| Crystal | Symmetry | Case | Functional | Result | lab value |
|---|---|---|---|---|---|
| BaCaZnMg | F-43m | - | vdW-DF-cx | DOS within ~0.2 eV of EF 0.866 states/eV per atom; ⟨vF⟩ 3.485 10⁵ m/s | - |
| ScZrSi2Bi2 | P4mm | - | HSE06 hybrid DFT | DOS within ~0.2 eV of EF 0.384 states/eV per atom; GH 64.02 GPa; VRH-averaged elastic modulus E 153.6 GPa; stiffness matrix element C11 164.3 GPa; stiffness matrix element C12 50.32 GPa; stiffness matrix element C13 50.29 GPa | - |
| CaCd2Zn2Te5 | R3m | +1.5% uniaxial strain along [0001], other dimensions held | vdW-DF-cx | calculated band gap Eg 0.75 eV | - |
| ferrous oxide (FeO) | Cmcm | - | DFT (PBEsol) | atomic volume 10.8 A^3/atom | FeO (R-3m): volume = 10.04 Å³/atom (12 K, diffraction) |